Calculated properties

PBEsol predicts that MgHfB4 (space group P6/mmm) has a bulk modulus B_0 of 189 GPa.

r2SCAN gives chalcopyrite CuGaS2 (space group I-42d) a r2SCAN phonon thermal conductivity in the a direction at 300 K from Boltzmann transport theory of 10.58 W/mK, a b-axis κ_l at T = 300 K obtained by solving the BTE with the r²SCAN functional of 10.58 W/mK, a c-axis κ_lat at 300 K from first-principles Boltzmann transport (r²SCAN) of 12.04 W/mK, a Λ at κ_cum/κ_L = 0.5 (r2SCAN phonon BTE, 300 K) of 217.7 nm, a direction-averaged phonon thermal conductivity of the isotopically pure crystal at 300 K from the Boltzmann transport equation with r2SCAN of 11.14 W/mK and a r2SCAN BTE 4ph share of heat-carrying phonon scattering at T = 300 K of 13.7 %. In the lab, it shows a thermal conductivity of 9.3 W/(m K) (295 K).

r2SCAN predicts that the (100) facet of Fe3Ag (space group Pm-3m, cubic) has a surface formation energy of 1.8 J/m^2.

r2SCAN predicts that Nb8V (space group I4/mmm, tetragonal) has a bandwidth of hyperbolic dispersion of 0.00 eV, a chroma C* of 0.0, a lightness L* of 80, a colour coordinate a* of 0.00, a CIELAB b* of 0.0 and a minimum plasma frequency over polarization directions of 3.91 eV.

r2SCAN predicts that Na2AlF5 (space group Cmcm, orthorhombic) has a heat of formation of -3.4 eV/atom.

r2SCAN+rVV10 predicts that InGeTe3 (space group R-3, rhombohedral) has a heat of formation of -0.3 eV/atom.

PBEsol gives HoAu3Al7 (space group R-3c, rhombohedral) a bulk modulus B_0 of 115 GPa.

r2SCAN+U, with HSE06's ε∞ gives MnReF6 (space group R-3, rhombohedral) a static k value of 5.

r2SCAN gives Ti2InN (space group P63/mmc) a lowest principal value of ρ_e-ph at 300 K from the r2SCAN functional of 32.76 μΩ·cm.

r2SCAN+rVV10 gives Ge4Se3S (space group P-1, triclinic) a net magnetic moment μ of 0.0 Bohr magnetons per atom.

HSE06 gives Rb2Pt(CN)4 (space group Imma, orthorhombic) an atomic volume of 22 Å3/atom. Experiment gives it a volume of 21.08 Å³/atom (diffraction).

r2SCAN predicts that Cu2ZnSiTeSe3 (space group P1, triclinic) (temperature: 300, grain: 20) has a c-axis κ_lat at 300 K from first-principles Boltzmann transport (r²SCAN) of 4.69 W/mK.

r2SCAN predicts that Mo3Fe3C (space group Fd-3m) has a site magnetic moment (max.) of 2.78 μ_B, a magnetisation μ_0M of 1.01 T, a magnitude of the spin polarization at the Fermi level of 15 % and a min(E_non-FM) − E_FM of 128 meV per magnetic atom.

r2SCAN gives the (023) facet of La2W3O12 (space group C2/c, monoclinic) a surface formation energy of 0.6 J/m^2.

r2SCAN gives SmSbS (space group P4/nmm, tetragonal) a heat of formation of -1.7 eV/atom.

r2SCAN predicts that Y4Ni3Rh (space group Pmm2, orthorhombic) has a phonon-limited resistivity at 300 K along the most conductive direction (r2SCAN, with any spin-orbit correction) of 25.07 μΩ·cm.